First-principles data

* TbNi2P2 (I4/mmm): r2SCAN volume 14 Å³/atom; vs measured: volume 14.01 Å³/atom (diffraction)
* NiZr2S4 (Pm): r2SCAN volume 19 Å³/atom
* BaCaPt (P4/nmm): r2SCAN+rVV10 volume 31 Å³/atom
* TaRhTe2 (P3m1): r2SCAN+rVV10 volume 26 Å³/atom
* TbGaI (P-3m1): vdW-DF3-opt2 volume 28 Å³/atom
* Cu3Sb4S8 (Pm): PBE volume 23 Å³/atom
* KPbBiF6 (P-6): r2SCANh volume 15 Å³/atom
* Ba5Pd2H3 (C2/m): r2SCAN volume 30 Å³/atom
* Ca3Mg (Pm-3m): PBE volume 36 Å³/atom
* InBS3 (Cc): r2SCAN volume 19 Å³/atom
* CaLuIr2 (Fm-3m): PBE volume 19 Å³/atom
* LaAl3Ge (I4mm): PBE volume 21 Å³/atom
* Na2Pb2O3 (I2_13): r2SCAN volume 17 Å³/atom
* LaPdGe (Imm2): r2SCAN volume 22 Å³/atom
* La2Co (I4/mcm): r2SCAN volume 28 Å³/atom
* Hf2V2AsP (Cmmm): r2SCAN volume 16 Å³/atom
* Na2PbCl6 (P2_1/c): r2SCAN+rVV10 volume 25 Å³/atom
* TiNb3WSb4 (Cm): PBE volume 21 Å³/atom
* C14 HfAl2: r2SCAN volume 17 Å³/atom
* KBaFe2O6 (R-3m): r2SCAN+U volume 13 Å³/atom
* Rh4Ga3Ge (Im-3m): r2SCAN volume 14 Å³/atom
* rock-salt EuO: r2SCAN volume 16 Å³/atom; vs measured: volume 17.01 Å³/atom (diffraction)
* MgTaAsS (P6_3mc), nonmagnetic calculation: r2SCAN volume 17 Å³/atom
* Zn4Te3Se (P-43m): r2SCAN+D4 volume 27 Å³/atom